| Crystal | Symmetry | Case | Method | Remark | Result | lab value |
|---|---|---|---|---|---|---|
| HgZn₃STe₃ | P3m1 | - | Stillinger-Weber (force field) | - | lowest Γ-point phonon frequency excluding acoustic modes (imaginary reported as negative) 35.82 cm-1 | - |
| GaAl2BP4 | R3m | - | r2SCAN | doubtful | static dielectric constant ε0 10.4 | - |
| Ba₂BiNbO₆ | C2/m | - | TASK | - | calculated lowest direct band-gap energy E_dir 2.831 eV | Ba2BiNbO6 (double perovskite, R-3): smallest direct gap = 3.24 eV (film, UV-vis transmission and reflection) |
| RbIn₂TlSe₄ | P6̄m2 | +2% biaxial strain in the (10-10) plane, other dimensions held | HSE06 | - | calculated VBM–CBM gap 1.42 eV | - |
| Zn3Ga | I4/mmm | - | PBEsol | - | lowest Γ-point phonon frequency excluding acoustic modes (imaginary reported as negative) 95.63 cm-1 | - |
| Nb₃Cr | P4/mmm | - | PBEsol | - | lowest Γ-point phonon frequency excluding acoustic modes (imaginary reported as negative) 117.3 cm-1 | - |
| Au₂AgZn | P4mm | - | PBEsol | - | volume per atom 16.1 Å^3/atom | - |
| Ru2Cu | R32 | on the lattice of Ru2Pt | optB88-vdW | - | average DOS within approximately ±0.2 eV of the Fermi level 1.509 states/eV per atom | - |
| BeZnGe2Bi4 | I-4 | - | SevenNet-l3i5 (machine-learned potential) | - | volume per atom 30.8 Å^3/atom | - |
| TiZrSi₂ | C2/m | - | PBEsol | - | bulk elastic modulus 130 GPa | - |
| LaIn2BiTe4 | P2/m | +1.2% biaxial strain in the (001) plane | LDA | - | E_strained − E_unstrained 1.258 meV per atom; mean in-plane stress σ∥ (positive = tensile) 0.517 GPa | - |
| NiCu₂Al | P4/mmm | - | HSE06 | doubtful: it includes the strain energy of another functional's geometry | formation energy -0.28 eV per atom | - |